compound  symmetry  observed  functional  result
CeLa2Cs2Se6  C2/m  -  HSE06  calculated band gap 2.14 eV
Pu3BaK2O12  P-1  -  r2SCAN  magnetisation 0.074 T
lithium iron(II) phosphate  Cmcm  -  r2SCAN+U shifted to the HSE06 gap  onset of direct absorption at 1 per μm 5.54 eV; calculated onset above band gap 1.37 eV; onset of direct absorption at 10 per μm 6.37 eV; direct absorption at 589 nm 0.00 per μm; efficiency of an ideal solar cell 0.5 μm thick by direct absorption 0.0 %
GaRu3W2  P4/mmm  -  r2SCAN  states at the Fermi level per eV per atom of its element (W 5d) 0.81; states at the Fermi level per eV per atom of its element (Ru 4d) 0.78; states at the Fermi level per eV per atom of its element (Ga 4s) 0.026; states at the Fermi level per eV per atom of its element (Ga 4p) 0.12
HoTe2O5Cl  P-1  -  r2SCAN+rVV10  electrons per atom (filled shells, Ho 5d) 1.1; band centre from the valence band top (filled shells, Ho 5d) -3.59 eV; electrons per atom (filled shells, Te 5s) 1.4; band centre from the valence band top (filled shells, Te 5s) -8.46 eV; electrons per atom (filled shells, Te 5p) 1.9; band centre from the valence band top (filled shells, Te 5p) -4.58 eV
BaCaSn3  Cmcm  -  r2SCAN  electrons per atom (filled shells, Ba 5p) 6.0; band centre from the Fermi level (filled shells, Ba 5p) -14.03 eV; electrons per atom (filled shells, Sn 5s) 1.6; band centre from the Fermi level (filled shells, Sn 5s) -7.18 eV; electrons per atom (filled shells, Sn 5p) 3.2; band centre from the Fermi level (filled shells, Sn 5p) -2.15 eV
diindium trisulfide  Pbam  In2S3 (beta, tetragonal, I41/amd): band gap = 2.0 eV (single crystal, optical absorption)  r2SCAN + spin-orbit coupling  r2SCAN gap with the coupling 1.65 eV
SrZn3Al4  P4/mmm  -  r2SCAN  mean interband ε2 from 800 to 2500 nm 29
In3Pd2IrMg3  P-62m  -  r2SCAN  permittivity at 633 nm (ε1) -9.7; permittivity at 633 nm (ε2) 14
SbSeI  Pnma  -  r2SCAN+rVV10  gap slope with pressure -24.9 meV/GPa; calculated gap slope with log volume 0.50 eV; calculated least direct gap slope with log volume 0.31 eV; hydrostatic bulk modulus 20.0 GPa
AgCu2Pd4  R-3m  -  r2SCAN  colour CIELAB (L*) 82; colour CIELAB (a*) 1; colour CIELAB (b*) 3; colour CIELAB (C*) 3
MgPtSn  Pnma  -  r2SCAN  mean Bader charge (Mg) 1.61 e; mean Bader charge (Pt) -1.91 e; mean Bader charge (Sn) 0.30 e